Calculations on pyrochlore La2O7Ti2 in Fd-3m, No. 227 with HSE06 yield a cell volume per atom of 12.8 Å3/atom. Experiment gives La2O7Ti2 (P21) a volume of 12.65 Å³/atom (diffraction). Calculations on NaNb5Se8 in C2/m, No. 12 with r2SCAN yield a cell volume per atom of 20.9 Å3/atom. With r2SCAN, we obtain for Pt3Ru in P4/nmm, No. 129 a cell volume per atom of 14.8 Å3/atom. Calculations on Al2Co15Pr2 in R-3m, No. 166 with r2SCAN yield a cell volume per atom of 13.3 Å3/atom.